| Crystal | Space group | Case | Theory | Remark | Highest-frequency Γ mode without LO–TO splitting [cm^-1] | expt. |
|---|---|---|---|---|---|---|
| rhombohedral Al7Mo6 | R-3m, No. 166 | - | EAM (force field) | doubtful: it relaxed to a cell whose proportions differ from the given one's by over 8%; without LO-TO splitting | 452 | - |
| hexagonal MoWTe4 | P-6m2, No. 187 | +3% biaxial strain in the (0001) plane, other dimensions held | rev-vdW-DF2 | without LO-TO splitting | 276 | - |
| orthorhombic Al4PAs3 | Amm2, No. 38 | +3.6% shear strain between [001] and [010] | GFN1-xTB (tight binding) | without LO-TO splitting | 398 | - |
| monoclinic HfGeSi2O8 | C2, No. 5 | - | MACE-MPA-0+D3(BJ) (machine-learned potential) | without LO-TO splitting | 1031 | - |
| cubic BN | F-43m, No. 216 | +3% uniaxial strain along [111], other dimensions held | PBEsol | without LO-TO splitting | 1042 | unstrained BN (zinc blende, F-43m): highest zone-centre phonon = 1055 cm⁻¹ (UV Raman) |
| monoclinic V2NbTaO10 | Pm, No. 6 | +2.4% biaxial strain in the (100) plane | r2SCAN | without LO-TO splitting | 953 | - |
| trigonal Au3CsO2 | P-3m1, No. 164 | -2.25% biaxial strain in the (10-10) plane, other dimensions held | PBE | without LO-TO splitting | 524 | - |
| orthorhombic Sn2Cu3Ag3 | Pmm2, No. 25 | - | PET-OMAD-S (machine-learned potential) | without LO-TO splitting | 189 | - |
| monoclinic HfO2 | P21/c, No. 14 | on the lattice of TiO2 | PBEsol | without LO-TO splitting | 861 | unstrained HfO2 (monoclinic, P21/c): highest zone-centre phonon = 774 cm⁻¹ (highest Raman-active mode, Raman spectroscopy) |
| orthorhombic TaSbO5 | Pmmm, No. 47 | - | PBEsol+U | without LO-TO splitting | 955 | - |
| zinc-blende HgSe | F-43m, No. 216 | +4.5% biaxial strain in the (001) plane, other dimensions held | Stillinger-Weber (force field) | without LO-TO splitting | 199 | unstrained HgSe (F-43m): highest zone-centre phonon = 132 cm⁻¹ (far-infrared reflectivity) |
| delta-TiH2 | Fm-3m, No. 225 | - | PBE | without LO-TO splitting | 1283 | - |
| InPbI3 | Cmcm | - | r2SCAN | without LO-TO splitting | 103 | - |
| ZrTiO4 | Cmmm | +3% shear strain between [100] and [010] | rigid-ion Morse (force field) | without LO-TO splitting | 910 | unstrained ZrTiO4 (zirconium titanate, Zr/Ti disordered, Pbcn): highest zone-centre phonon = 790 cm⁻¹ (powder, Raman spectroscopy) |
| tetragonal Al2AgCo | P4/mmm, No. 123 | -2.4% biaxial strain in the (001) plane | PET-OMat-S (machine-learned potential) | without LO-TO splitting | 310 | - |
| InN | - | - | PBE | without LO-TO splitting | 540 | InN (F-43m): highest zone-centre phonon = 457 cm⁻¹ (film, Raman scattering) |
| tetragonal Al3Ag | P4/mmm, No. 123 | - | PBE | without LO-TO splitting | 281 | - |
| V2SnPbH2 | Pmm2 | - | PET-OMat-S (machine-learned potential) | without LO-TO splitting | 1141 | - |
| orthorhombic CdSrAsCl | Pmm2, No. 25 | - | SevenNet-l3i5+D3(BJ) (machine-learned potential) | doubtful; without LO-TO splitting | 191 | - |
| rhombohedral SiC | R-3m, No. 166 | +1.6% uniaxial strain along [11-20], other dimensions held | SevenNet-l3i5 (machine-learned potential) | without LO-TO splitting | 859 | unstrained SiC (3-layer polytype, F-43m): highest zone-centre phonon = 795 cm⁻¹ (Raman) |
| CuCrO2 | R-3m | - | PBEsol | not the ground state; without LO-TO splitting | 681 | highest zone-centre phonon = 703 cm⁻¹ (3-layer polytype, powder, Raman) |
| hcp Mg | - | -3.6% biaxial strain in the (11-20) plane | MEAM (force field) | without LO-TO splitting | 281 | unstrained Mg (hcp, P63/mmc): highest zone-centre phonon = 7.23 THz (290 K, Γ3+ mode, from force-constant fit to measured phonon data) |
| trigonal GaScYN3 | P3m1, No. 156 | - | PBE | without LO-TO splitting | 597 | - |
| trigonal Au2Li | P-3m1, No. 164 | +3.6% biaxial strain in the (0001) plane, other dimensions held | PBEsol | without LO-TO splitting | 362 | - |